Simulation summary

We ran optB88-vdW on CdSn$_{3}$O$_{4}$ (P4mm) and found that its electron effective mass is 1.18 m0.

When hexagonal boron nitride ([0001] axis strained uniaxially by +1.5%) is calculated with DFT-LDA, the E(ε) − E(0) is 0.273 meV atom⁻¹ and the uniaxial stress σ (positive in tension) is 0.660 GPa.

We ran PBE+D3(BJ) on TiSn2S5Se (P3m1) (+1.5% uniaxial strain along [0001]) and found that its unit-cell edge length a is 3.594 Å, its lattice parameter c is 17.54 Å, its crystal density is 4.440 g/cm³, its avg. NN distance r$_{NN}$ is 2.538 Å, its shortest center-to-vertex distance in the Ti coordination polyhedron is 2.435 Å and its distance from Ti to its farthest first-shell neighbor is 2.598 Å.

When 2H-vanadium(IV) selenide is calculated with r2SCAN+rVV10, the magnetic moment per atom is 0.3 μ_B/atom.

When rutile-type ruthenia (at 6 gigapascals) is calculated with GFN1-xTB (tight binding), the cell volume per atom is 10 Å^3/atom. Measurements on RuO2 (P42/mnm) at ambient pressure find a volume of 10.46 Å³/atom (diffraction).

When WMoSe3Te (P3m1) (-1% biaxial strain in the (0001) plane) is calculated with PET-MAD-S 1.6+D3(BJ) (machine-learned potential), the cell volume per atom is 21 Å^3/atom.

We ran PET-OMat-S (machine-learned potential) on TaAl$_{12}$ (Im-3) and found that its bulk modulus B is 83 GPa.

When Ba$_{4}$PbZr$_{5}$O$_{15}$ (P4/mmm) is calculated with MACE-MPA-0 (machine-learned potential), the Voigt–Reuss–Hill shear modulus is 81.75 GPa, the Young's modulus (Voigt–Reuss–Hill average) is 208.0 GPa, the second-order elastic constant C$_{11}$ is 286.5 GPa, the second-order elastic constant C$_{12}$ is 86.90 GPa, the second-order elastic constant C$_{13}$ is 84.62 GPa and the second-order elastic constant C$_{33}$ is 286.0 GPa.